Calculated properties

With PBEsol, we obtain for cubic S [Pm-3m] (at 4.5 GPa) a density of states within about 0.2 eV of the Fermi level of 0.424 states/eV per atom and a mean Fermi velocity of 15.41 10⁵ m/s.
With rSCAN, we obtain for orthorhombic Fe-Co-Ni compound FeCoNi2 [Cmmm] a magnetic moment of 1.54 μB/atom.
Calculations on NiBi2PbO6 [R3] with PBE+U yield a hole mass (harmonic mean over directions) of 2.289 m_e and a largest spin moment on one atom of 1.751 μB.
With MACE-MPA-0 (machine-learned potential), we obtain for cubic Ta [Im-3m] a shear modulus (Hill average) of 34.27 GPa, a Young's modulus (Hill average) of 97.33 GPa, an elastic constant C11 of 240.5 GPa, an elastic constant C12 of 183.9 GPa, an elastic constant C44 of 38.95 GPa and a Poisson's ratio (Hill average) of 0.420. As measured, it has a shear modulus of 69.04 GPa (polycrystal, averaged literature data, extrapolated to 0 K with empirical linear temperature law), a Young's modulus of 190 GPa (wire, 0.08 mm diameter), a C11 of 267 GPa (single crystal, 300 K), a C12 of 161 GPa (bcc), a C44 of 82 GPa (bcc) and a Poisson's ratio of 0.35 (body-centered cubic).
With PBE, we obtain for orthorhombic V-Co-Ag compound VCoAg [Imm2] (remark: doubtful) a volume of 13.9 Å³/atom.
With PBE, we obtain for monoclinic Cd4 S1 Te7 Zn4 [Cm] (+2% biaxial strain parallel to (100)) an energy relative to the unstrained cell of 4.508 meV/atom and a mean in-plane stress, positive in tension of 1.132 GPa.
Calculations on monoclinic Pb2 S3 Se3 Sn4 [Pm] (ε_[001] = -1.5%, uniaxial) with PET-OMat-S (machine-learned potential) yield a volume of 27.1 Å³/atom.
With vdW-DF-C09, we obtain for rhombohedral PbTi2SnO6 (lead titanium tin oxide) [R32] a calculated band gap of 1.15 eV.
With LDA, we obtain for monoclinic Ge4 N4 O1 S1 [Cm] (remark: doubtful) a formation energy of -0.60 eV/atom.
With PBE, we obtain for tetragonal TiWO5 (titanium tungsten oxide) [I4mm] (remark: doubtful) a hole mass (harmonic mean over directions) of 1.419 m_e.
Calculations on rhombohedral Co-Ag compound CoAg [R-3m] (at 12 GPa) with PBEsol yield a density of states at the Fermi level of 1.104 states/eV per atom, a mean Fermi velocity of 3.465 10⁵ m/s, a spin polarisation near the Fermi level of -76.09 % and a largest spin moment on one atom of 1.818 μB.
With PBEsol, we obtain for orthorhombic TiTa2NbO8 (titanium tantalum niobium oxide) [Imm2] a density of 7.669 g/cm³, a mean distance to the nearest neighbour of 2.001 Å, a lattice constant a of 6.768 Å, a lattice constant b of 6.854 Å, a lattice constant c of 5.889 Å and a mean distance from the Ti site to its 6 nearest neighbours of 2.001 Å.
With HSE06@PBE, we obtain for orthorhombic Ge1 O6 Si2 [C222] (ε_[100] = +1%, uniaxial) a calculated smallest direct gap of 6.753 eV.
With rigid-ion Morse (force field), we obtain for cubic O4 Si1 Ti1 [F-43m] (remark: without LO-TO splitting) a highest zone-center phonon of 1057 cm-1.
Calculations on B1 TaC (at 3 GPa) with PBEsol yield a volume of 10.9 Å³/atom. Experimentally, TaC (Fm-3m) at ambient pressure has a volume of 11.04 Å³/atom (diffraction).
With PBEsol, we obtain for tetragonal Mn3GaN (manganese gallium nitride) [P4/mmm] (+1.5% biaxial strain parallel to (001)) (remark: not the ground state) a density of states within about 0.4 eV of the Fermi level of 0.908 states/eV per atom, a largest spin moment on one atom of 1.666 μB, an energy relative to the unstrained cell of 5.859 meV/atom and a mean in-plane stress, positive in tension of 6.085 GPa. In the lab, unstrained Mn3GaN (cubic, Pm-3m) shows an ordered moment of 2.34 μB (for Mn, 4.2 K).
Calculations on trigonal ordered LiCl0.5Br0.5 [P3m1] (-1% biaxial strain parallel to (0001)) with PBEsol yield a lowest optical phonon at the zone centre (negative if imaginary) of 54.79 cm⁻¹ and a mean electronic relative permittivity of 2.712.
With PBE, we obtain for rhombohedral ScVC2 (scandium vanadium carbide) [R-3m] (+1.5% biaxial strain parallel to (0001)) a calculated band gap of 0.00 eV.
Calculations on tetragonal Ag1 Br6 Cs2 Sb1 [P4/mmm] (P4/mmm-type order, 67% pairs of dissimilar atoms) with PBEsol yield an energy relative to the Fm-3m order of 22.99 meV/atom.
Calculations on zinc-blende GaN [F-43m] with PBE0 yield a calculated smallest direct gap of 3.368 eV. In experiments on GaN (F-43m), the band gap is 3.28 eV (zincblende).
Calculations on trigonal RuZrMo4N6 (ruthenium zirconium molybdenum nitride) [P3m1] (ε_[1-100] = +1%, uniaxial) with PBE yield a volume of 10.4 Å³/atom.
With PBEsol, we obtain for BaCaTi2O6 [Fm-3m] (+2.4% biaxial strain in the (001) plane) a volume of 12.5 Å³/atom.
With RPBE, we obtain for rhombohedral ordered Mg0.5Zn0.5O [R-3m] (+1% biaxial strain parallel to (0001)) a hole mass (harmonic mean over directions) of 1.273 m_e, an energy relative to the unstrained cell of 1.886 meV/atom and a mean in-plane stress, positive in tension of 3.096 GPa.
Calculations on hexagonal C3 Si2 Sn1 [P63mc] with GLLB-SC yield a calculated smallest direct gap of 3.351 eV.